Ni<sub>3</sub>Co<sub>3</sub>Fe<sub>2</sub> (Fmmm, orthorhombic), Al substituting for Ni (next to 6 Co, 4 Fe and 2 Ni), 16.7% Al doping by GGA-PBEsol => lattice constant a 7.002 angstrom, lattice parameter b 6.902 angstrom, cell length c 7.107 angstrom, average distance from the dopant site to its 12 nearest neighbors 2.496 angstrom, per-atom volume change ΔV/V<sub>0</sub> 1.415 %
Y<sub>2</sub>CsCAs (P4mm, tetragonal), biaxially strained by +1% in the ordered crystal's own (001) plane by GGA-PBE => lattice constant a 4.844 angstrom, cell length c 7.606 angstrom
MgZn2O3 (Cmc21), Al substituting for Zn (site 2 of 2), 1 in 8 by GGA-PBE => lattice constant a 3.293 angstrom, lattice parameter b 17.00 angstrom, cell length c 5.261 angstrom, average distance from the dopant site to its 4 nearest neighbors 1.820 angstrom, per-atom volume change ΔV/V<sub>0</sub> -0.009 %
ordered Ta<sub>0.5</sub>Nb<sub>0.5</sub>C (P-6m2, hexagonal), O substituting for C (next to 3 Nb and 2 Ta), 6.25% O doping by GGA-PBE => lattice constant a 3.707 angstrom, cell length c 4.434 angstrom, average distance from the dopant site to its 5 nearest neighbors 2.224 angstrom, per-atom volume change ΔV/V<sub>0</sub> -0.080 %
In<sub>5</sub>Th<sub>3</sub> (Cmcm, orthorhombic), Pb substituting for In (site 2 of 3), site fraction 1/20 by r²SCAN => lattice constant a 10.32 angstrom, lattice parameter b 8.294 angstrom, cell length c 10.41 angstrom, average distance from the dopant site to its 10 nearest neighbors 3.301 angstrom, per-atom volume change ΔV/V<sub>0</sub> 0.276 %
Al<sub>3</sub>AsSb<sub>2</sub> (P3m1, trigonal), Si substituting for Sb (site 1 of 4), site fraction 1/12 by r²SCAN => lattice constant a 4.202 angstrom, cell length c 21.03 angstrom, average distance from the dopant site to its 4 nearest neighbors 2.435 angstrom, per-atom volume change ΔV/V<sub>0</sub> -1.647 %
Ti<sub>2</sub>WNbO<sub>8</sub> (Cmmm, orthorhombic) by GGA-PBEsol => lattice constant a 6.619 angstrom, lattice parameter b 6.809 angstrom, cell length c 5.798 angstrom
CdI2-type PtSe<sub>2</sub> by PBE+D3(BJ) => lattice constant a 3.771 angstrom, cell length c 4.806 angstrom, mass density 9.904 g/cm3, mean NN distance 2.527 angstrom, mean interlayer spacing ⟨d⟩ 4.806 angstrom [experimental value: a = 3.728, c = 5.081 Å (1T), density 9.53 g/cm³]
rock-salt VC (Fm-3m), N substituting for C, 1 in 16 by r²SCAN => lattice constant a 4.146 angstrom, average distance from the dopant site to its 6 nearest neighbors 2.133 angstrom, per-atom volume change ΔV/V<sub>0</sub> -0.130 %
ordered Mg<sub>0.75</sub>Zn<sub>0.25</sub>O (Pmmm, orthorhombic), In substituting for Mg (site 1 of 2), 8.33% In doping by GGA-PBEsol => lattice constant a 3.040 angstrom, lattice parameter b 4.284 angstrom, cell length c 6.062 angstrom, average distance from the dopant site to its 6 nearest neighbors 2.207 angstrom, per-atom volume change ΔV/V<sub>0</sub> 4.487 %
GeSi3C3Sn (Pm), B substituting for C (site 1 of 6), 8.33% B by r²SCAN => lattice constant a 5.985 angstrom, lattice parameter b 3.331 angstrom, cell length c 11.33 angstrom, average distance from the dopant site to its 4 nearest neighbors 2.005 angstrom, per-atom volume change ΔV/V<sub>0</sub> 0.710 %
AlPt<sub>2</sub>Mg<sub>3</sub> (Fd-3m, cubic), Fe substituting for Pt, site fraction 1/8 by GGA-PBEsol => lattice constant a 11.76 angstrom, average distance from the dopant site to its 12 nearest neighbors 2.761 angstrom, per-atom volume change ΔV/V<sub>0</sub> -0.556 %
IrRuSi<sub>4</sub> (P4/mmm, tetragonal), Au substituting for Ru, site fraction 1/4 by GGA-PBE => lattice constant a 4.051 angstrom, cell length c 5.757 angstrom, average distance from the dopant site to its 8 nearest neighbors 2.596 angstrom, per-atom volume change ΔV/V<sub>0</sub> 2.164 %
V2WC3 (P-62c) by GGA-PBEsol => lattice constant a 4.919 angstrom, cell length c 5.442 angstrom, mass density 9.369 g/cm3, mean NN distance 2.126 angstrom, average distance d<sub>avg</sub> from W to the 6 nearest atoms 2.136 angstrom
In<sub>3</sub>Sc<sub>4</sub>N<sub>7</sub> (C2/m, monoclinic), Pb substituting for In (site 1 of 2), 8.33% Pb doping by r²SCAN => lattice constant a 10.27 angstrom, lattice parameter b 4.581 angstrom, cell length c 7.252 angstrom, average distance from the dopant site to its 6 nearest neighbors 2.409 angstrom, per-atom volume change ΔV/V<sub>0</sub> 1.075 %
In2AlAs3 (P3m1) by r²SCAN => lattice constant a 4.216 angstrom, cell length c 20.69 angstrom
rosiaite-type CaSb<sub>2</sub>O<sub>6</sub> by r²SCAN => lattice constant a 5.257 angstrom, cell length c 5.031 angstrom [experimental value: a = 5.24, c = 5.022 Å (294 K, diffraction)]
CdZnO2 (P3m1) by GGA-PBEsol => lattice constant a 3.379 angstrom, cell length c 5.637 angstrom, mass density 6.249 g/cm3, mean NN distance 2.018 angstrom, average distance d<sub>avg</sub> from Cd to the 4 nearest atoms 2.170 angstrom
Ni<sub>2</sub>MgO<sub>4</sub> (I4<sub>1</sub>/a, tetragonal), In substituting for Mg, site fraction 1/4 by GGA-PBE => lattice constant a 5.963 angstrom, cell length c 8.254 angstrom, average distance from the dopant site to its 4 nearest neighbors 2.074 angstrom, per-atom volume change ΔV/V<sub>0</sub> 2.686 %
Al<sub>3</sub>MoTi<sub>4</sub> (Cm, monoclinic), Nb substituting for Ti (next to 6 Al and 8 Ti), doped with 6.25% niobium, biaxially strained by -3% in the ordered crystal's own (100) plane by GGA-PBEsol => lattice constant a 10.33 angstrom, lattice parameter b 8.850 angstrom, cell length c 2.723 angstrom, average distance from the dopant site to its 14 nearest neighbors 2.921 angstrom, per-atom volume change ΔV/V<sub>0</sub> -0.066 %
Nb2VSi6 (C222) by GGA-PBEsol => lattice constant a 4.676 angstrom, lattice parameter b 8.187 angstrom, cell length c 6.487 angstrom, mass density 5.420 g/cm3, mean NN distance 2.518 angstrom, shortest interatomic distance d<sub>min</sub> 2.499 angstrom
CsSeO4 (I41/amd) by GGA-PBEsol => lattice constant a 5.714 angstrom, cell length c 14.60 angstrom
In3GaP4 (Amm2), Sn substituting for In (site 1 of 2), 16.7% Sn by GGA-PBEsol => lattice constant a 4.084 angstrom, lattice parameter b 8.255 angstrom, cell length c 11.56 angstrom, average distance from the dopant site to its 4 nearest neighbors 2.560 angstrom, per-atom volume change ΔV/V<sub>0</sub> 1.412 %
Zr<sub>2</sub>SSe<sub>2</sub>Te (P3m1, trigonal) by r2SCAN+D3(BJ) => lattice constant a 3.714 angstrom, cell length c 26.30 angstrom